When TiTaMoCo (space group F-43m) is calculated with TM, the electronic density of states near the Fermi level (within about 0.2 eV) is 0.553 states/eV per atom and the average electron speed at the Fermi level is 3.131 10⁵ m/s. We ran AM05 on SrIrNi (space group Imma) and found that its electronic density of states near the Fermi level (within about 0.2 eV) is 0.747 states/eV per atom. When Ru4IrCo (space group P3m1) (uniaxial strain ε = -2.4% along [11-20]) is calculated with r2SCAN meta-GGA, the electronic density of states near the Fermi level (within about 0.2 eV) is 0.851 states/eV per atom, the spin polarization near EF is 1.09 % and the highest spin magnetic moment among all atomic sites is 1.830 Bohr magnetons. We ran r2SCAN-L on Ta2AlSe2 (space group R-3m) and found that its electronic density of states near the Fermi level (within about 0.2 eV) is 0.470 states/eV per atom. We ran GGA-PBEsol on NiTaNb2W4 (space group C2/m) (under biaxial strain of -2% in the (001) plane) and found that its electronic density of states near the Fermi level (within about 0.2 eV) is 0.769 states/eV per atom, its E_strained − E_unstrained is 16.36 meV/atom and its average in-plane stress (tensile positive) is -8.502 GPa. When CoMoIrRh (space group Pmmm) is calculated with r2SCAN meta-GGA, the electronic density of states near the Fermi level (within about 0.2 eV) is 0.958 states/eV per atom, the average electron speed at the Fermi level is 3.262 10⁵ m/s, the polycrystalline shear modulus in the Voigt-Reuss-Hill approximation is 166.9 GPa, the polycrystalline Young's modulus (Hill) is 424.5 GPa, the Voigt-Reuss-Hill Poisson ratio ν_VRH is 0.272 and the longitudinal wave velocity of the polycrystalline aggregate is 6.166 km/s. We ran GGA-PBEsol on ordered Hf0.5Ti0.5NiSi (space group Amm2) and found that its electronic density of states near the Fermi level (within about 0.2 eV) is 0.634 states/eV per atom. When Ti2TaV3C4 (space group P-3m1) (pressurized to 4 GPa) is calculated with HSE06 hybrid DFT, the electronic density of states near the Fermi level (within about 0.2 eV) is 0.312 states/eV per atom, the spin polarization near EF is 15.95 % and the highest spin magnetic moment among all atomic sites is 0.985 Bohr magnetons. When PtPd2Se6 (space group C2/m) is calculated with rev-vdW-DF2, the electronic density of states near the Fermi level (within about 0.2 eV) is 0.360 states/eV per atom. When Zr3NbTi2Ge4 (space group Amm2) (under biaxial strain of +1.6% in the (100) plane) is calculated with SCAN, the electronic density of states near the Fermi level (within about 0.2 eV) is 0.775 states/eV per atom. When HfMnPtRh (space group F-43m) is calculated with GGA-PBEsol, the electronic density of states near the Fermi level (within about 0.2 eV) is 0.783 states/eV per atom, the average electron speed at the Fermi level is 4.562 10⁵ m/s, the spin polarization near EF is -19.01 % and the highest spin magnetic moment among all atomic sites is 3.782 Bohr magnetons. We ran rSCAN on RuPt (space group P4/mmm) and found that its electronic density of states near the Fermi level (within about 0.2 eV) is 1.322 states/eV per atom and its average electron speed at the Fermi level is 4.923 10⁵ m/s. When B27 TiSi (+3% shear, axes [010] and [001]) is calculated with rMS-RPBEl, the electronic density of states near the Fermi level (within about 0.2 eV) is 0.294 states/eV per atom, the E_strained − E_unstrained is 3.992 meV/atom and the τ_shear is 2.845 GPa. When Ni3Ag2In (space group C2) (pressurized to 5 GPa) is calculated with HSE06 hybrid DFT, the electronic density of states near the Fermi level (within about 0.2 eV) is 0.380 states/eV per atom. We ran HSE06 hybrid DFT on Sc4AgNi2Zn (space group R-3m) and found that its electronic density of states near the Fermi level (within about 0.2 eV) is 0.583 states/eV per atom. We ran r2SCAN meta-GGA on Pb3Hg2S4Te (space group R3m) (at 6 GPa) and found that its electronic density of states near the Fermi level (within about 0.2 eV) is 0.053 states/eV per atom. When Y4SnSbS2 (space group P2/m) (under biaxial strain of -2.4% in the (010) plane) is calculated with r2SCAN+SOC, the electronic density of states near the Fermi level (within about 0.2 eV) is 0.278 states/eV per atom. When Ca2Ni2O5 (space group P4/mmm) (under biaxial strain of +3.6% in the (110) plane, other dimensions fixed) is calculated with r2SCAN meta-GGA (remark: doubtful), the electronic density of states near the Fermi level (within about 0.2 eV) is 0.442 states/eV per atom. We ran GGA-PBEsol on Nd2CuO4 (space group I4/mmm) (fixed Dy2CuO4 cell) and found that its electronic density of states near the Fermi level (within about 0.2 eV) is 1.649 states/eV per atom, its spin polarization near EF is 95.63 % and its highest spin magnetic moment among all atomic sites is 2.690 Bohr magnetons. Experiment gives unstrained Nd2CuO4 (I4/mmm) an ordered moment of 1.3 μB (for Nd, 0.4 K, neutron diffraction). When Sc3VRu4 (space group R-3m) (under biaxial strain of +0.75% in the (0001) plane) is calculated with OFR2, the electronic density of states near the Fermi level (within about 0.2 eV) is 0.596 states/eV per atom. We ran TM on MnVSe3 (space group P21/m) (+2.25% biaxial strain in the (001) plane) and found that its electronic density of states near the Fermi level (within about 0.2 eV) is 0.388 states/eV per atom and its highest spin magnetic moment among all atomic sites is 3.553 Bohr magnetons. We ran DFT-LDA on Mn2Ga3 (space group P-3m1) and found that its electronic density of states near the Fermi level (within about 0.2 eV) is 0.575 states/eV per atom, its spin polarization near EF is 29.19 %, its highest spin magnetic moment among all atomic sites is 1.374 Bohr magnetons, its magnetocrystalline anisotropy energy (positive for an easy axis) is 0.014 meV/atom, its Ku is 0.157 MJ/m³ and its local orbital moment on the most magnetic species is 0.030 Bohr magnetons. We ran HSEsol on MoRuCoAl (space group Pmmm) and found that its electronic density of states near the Fermi level (within about 0.2 eV) is 0.252 states/eV per atom, its spin polarization near EF is 45.40 % and its highest spin magnetic moment among all atomic sites is 1.750 Bohr magnetons. When CeAu2Ga2 (space group I4/mmm) (fixed CeAu2Si2 cell) is calculated with GGA-PBEsol (remark: doubtful), the electronic density of states near the Fermi level (within about 0.2 eV) is 1.550 states/eV per atom and the highest spin magnetic moment among all atomic sites is 0.508 Bohr magnetons. When ordered LaAu2ZnAl0.5Ga0.5 (space group C222) (+3.6% shear, axes [100] and [010]) is calculated with optB88-vdW (remark: doubtful: the k-mesh, or the interpolation on it, may be too coarse), the electronic density of states near the Fermi level (within about 0.2 eV) is 0.662 states/eV per atom. We ran WC on Heusler Co2MnGa (under biaxial strain of +2.4% in the (001) plane) and found that its electronic density of states near the Fermi level (within about 0.2 eV) is 0.607 states/eV per atom, its average electron speed at the Fermi level is 1.842 10⁵ m/s, its spin polarization near EF is 71.61 % and its highest spin magnetic moment among all atomic sites is 2.617 Bohr magnetons. In experiments on unstrained Co2MnGa (L21, Fm-3m), the ordered moment is 3 μB (for Mn). When ordered Sn0.25Ge0.75S (space group Pmmm) (pressurized to 1 GPa) is calculated with GGA-PBEsol, the electronic density of states near the Fermi level (within about 0.2 eV) is 0.041 states/eV per atom. When MgRuNi2C (space group P4/mmm) is calculated with HSE06 hybrid DFT, the electronic density of states near the Fermi level (within about 0.2 eV) is 0.103 states/eV per atom, the polycrystalline shear modulus in the Voigt-Reuss-Hill approximation is 109.5 GPa, the polycrystalline Young's modulus (Hill) is 279.6 GPa, the c11 is 343.1 GPa, the c12 is 108.5 GPa and the c13 is 117.5 GPa. When InB4P2As3 (space group Imm2) is calculated with GGA-PBEsol, the electronic density of states near the Fermi level (within about 0.2 eV) is 0.140 states/eV per atom. We ran r2SCAN meta-GGA on Ti4CdSiC2 (space group P-6m2) and found that its electronic density of states near the Fermi level (within about 0.2 eV) is 0.398 states/eV per atom, its polycrystalline shear modulus in the Voigt-Reuss-Hill approximation is 96.50 GPa, its polycrystalline Young's modulus (Hill) is 236.8 GPa, its c11 is 298.1 GPa, its c12 is 78.24 GPa and its c13 is 69.10 GPa. When LaCa6 (space group R-3) is calculated with HSE06 hybrid DFT, the electronic density of states near the Fermi level (within about 0.2 eV) is 1.209 states/eV per atom. We ran r2SCAN-L on MnAl (space group Pm-3m) and found that its electronic density of states near the Fermi level (within about 0.2 eV) is 0.997 states/eV per atom, its average electron speed at the Fermi level is 2.699 10⁵ m/s, its spin polarization near EF is -78.41 % and its highest spin magnetic moment among all atomic sites is 1.992 Bohr magnetons. In the lab, MnAl (τ, P4/mmm) shows an ordered moment of 1.94 μB (for Mn).